Simulation summary

Compound, Space group, System, Method, Remark, Volume [Å³/atom], observed
Tl2WBr6, Fm-3m, "(111) biaxial strain, ε = -3%", DFT-HSE06, "doubtful: the cells may be in different spin or electronic states, so their differences needn't come from the stated change", 30.7, -
F, R-3m, at a pressure of 8 GPa, rVV10, doubtful: two programs disagree under rVV10, 10.4, -
Ta5Mn4Ni, P4/mmm, "(001) biaxial strain, ε = +2%", MACE-MPA-0 (machine-learned potential), -, 14.6, -
ordered Ba0.75Ca0.25Te0.5Se0.5, Pm, -, DFT-HSE06, -, 37.2, -
MgCdHg4S6, Cm, +1.6% uniaxial strain along [100], DFT-HSE06, -, 25.5, -
ordered TiRhAs0.75P0.25, Pm, -, PET-OMat-S (machine-learned potential), -, 14.9, -
C9H10P2, P21, -, r2SCAN+D3(BJ), -, 10.9, -
Ti4CuNi, P4/mmm, -, EAM (force field), doubtful: it relaxed to a cell whose proportions differ from the given one's by over 8%, 15.5, -
Fe3Ga, Pm-3n, -, PET-OMat-S (machine-learned potential), -, 12.2, Fe3Ga (Pm-3m): volume = 12.45 Å³/atom (diffraction)
YSe2, P4/nmm, -, PET-OMat-S (machine-learned potential), -, 23.0, -
MnFePt2Ni4, Pmm2, -, DFT-PBEsol, -, 12.1, -
NaZr2Cl6, P-31m, -, SevenNet-0 (machine-learned potential), -, 25.3, -
CaCrCl6, R-3, -, DFT-HSE06, -, 25.0, -
Fr9Bi2Sb, Immm, "(010) biaxial strain, ε = -2.25%", DFT-r2SCAN, -, 54.0, -
B2 IrAl, -, at a pressure of 16 GPa, revTPSS, -, 12.6, -
Cd5Zn2Se7, R3m, "(0001) biaxial strain, ε = +0.5%", DFT-HSE06, -, 27.4, -
Ti3Ir2NiAl2Si, Amm2, -, DFT-r2SCAN, -, 14.4, -
MgAl2GeO6, P-3m1, "(0001) biaxial strain, ε = -1.6%", rev-vdW-DF2, -, 10.5, -
ordered CsK0.5Rb0.5S3, Cm, -, PET-OMAD-S (machine-learned potential), -, 30.1, -
C7H6Bi2, P21, -, HSE06+D3, -, 14.7, -
LaFeSi, P4/nmm, -, DFT-HSE06, -, 20.4, -
Ti4Al2CN, P-31m, -, DFT-PBEsol, -, 13.2, -
Zr3Pd4In2, P-3m1, at a pressure of 3 GPa, DFT-r2SCAN, -, 18.0, -
VMo5Sn2, P-4m2, -, TM, -, 16.2, -
Ti3MoAl2, Cmmm, -, DFT-PBEsol, -, 15.6, -
ordered NbAl0.5Ga0.5, F222, -, DFT-r2SCAN, -, 16.7, -
Bi2S3, P31c, "(0001) biaxial strain, ε = +0.8%", DFT-HSE06, -, 27.2, unstrained Bi2S3 (Pnma): volume = 25.36 Å³/atom (diffraction)
NaMg2InSe4, Ama2, -, DFT-r2SCAN, -, 28.1, -
Ti3Pt4Bi4, I-42m, "(100) biaxial strain, ε = -2%", DFT-HSE06, -, 22.1, -
ScAgNiGa, P-6m2, -, DFT-PBEsol, -, 16.0, -
Ti4WMn5, P4/mmm, -, DFT-r2SCAN, doubtful, 13.4, -
Ti2HfS4Se2, Cm, at a pressure of 2 GPa, DFT (LDA), -, 18.8, -